Calculated properties

Within HSE06@PBE, ordered MgSe₀.₂₅Te₀.₇₅ (P3m1) (biaxially strained by -1% in the (0001) plane) is found to have a calculated smallest direct gap of 2.853 eV. TiTa₂C₂Si (P3̄m1) was studied in DFT-PBEsol, where its average volume per atom equals 12.5 Å^3/atom. TlInP₂ (R3m) (biaxially strained by +2% in the (112̄0) plane) was studied in MACE-MPA-0+D3(BJ) (machine-learned potential), where its lowest q = 0 optical phonon frequency ν_opt (minus sign if imaginary) equals 44.45 1/cm. Within LAK, trigonal tellurium (P3₁21) (remark: doubtful: it relaxed to a cell whose proportions differ from the given one's by over 8%) is found to have an average volume per atom of 42.1 Å^3/atom. In experiments on Te (P3121), the volume is 34.00 Å³/atom (diffraction). Within DFT (LDA), Cs₂Mg₅Sn₃ (I4/mmm) is found to have an E_f of -0.32 eV/atom. wurtzite aluminum arsenide (P6₃mc) was studied in HSE03, where its calculated bandgap energy equals 2.23 eV. Measurements on AlAs (F-43m) find a band gap of 2.16 eV (298 K). Within MACE-MPA-0 (machine-learned potential), Ba₃Bi₂O₆ (I4/mmm) is found to have a polycrystalline shear modulus in the Voigt-Reuss-Hill approximation of 34.48 GPa, a polycrystalline Young's modulus (Hill) of 88.36 GPa, a C11 of 143.3 GPa, a C12 of 54.03 GPa, a C13 of 28.50 GPa and a C33 of 109.6 GPa. Within DFT-PBEsol, MgReS₄ (P2/m) is found to have a ρ_calc of 5.399 g/cm^3, an average nearest-neighbour interatomic distance of 2.321 angstrom, a lattice constant a of 4.841 angstrom, a b-axis length of 3.650 angstrom, a cell length c of 5.897 angstrom and a cell angle beta (conventional cell) of 90.83 °. ordered GeS₀.₂₅Se₁.₇₅ (C2) (+1.5% biaxial strain in (010), no Poisson relaxation) was studied in PBE+D3(BJ), where its calculated bandgap energy equals 1.83 eV. Within DFT-PBEsol, ordered SrHf₀.₅Ti₀.₅O₃ (Pmm2) (biaxially strained by +1.5% in the (001) plane) is found to have an average volume per atom of 13.2 Å^3/atom. Within DFT-PBE, CaZrAg₂Pb₂ (P6̄2m) (at p = 2 GPa) is found to have an average volume per atom of 23.6 Å^3/atom. Within DFT (LDA), copper(II) selenide (P4/nmm) (biaxially strained by +1.6% in the (001) plane) is found to have an average volume per atom of 18.2 Å^3/atom. Measurements on unstrained CuSe (P63/mmc) find a volume of 19.31 Å³/atom (diffraction). titanium aluminide (P4/nmm) (under uniaxial strain of +3% in the [110] direction) was studied in DFT-PBE, where its calculated bandgap energy equals 0.00 eV. Experimentally, unstrained TiAl (P4/mmm) has a band gap of 0 eV (metallic, no gap). Within DFT-PBE, V₄NiAs (P4/mcc) is found to have a net magnetic moment μ of 0.00 Bohr magnetons per atom. NiY2O4 (I4/mmm) was studied in DFT-PBEsol (remark: doubtful), where its average volume per atom equals 11.5 Å^3/atom. ordered WGe₀.₅Si₁.₅ (Amm2) (biaxially strained by -0.8% in the (001) plane) was studied in DFT-PBEsol, where its average volume per atom equals 13.6 Å^3/atom.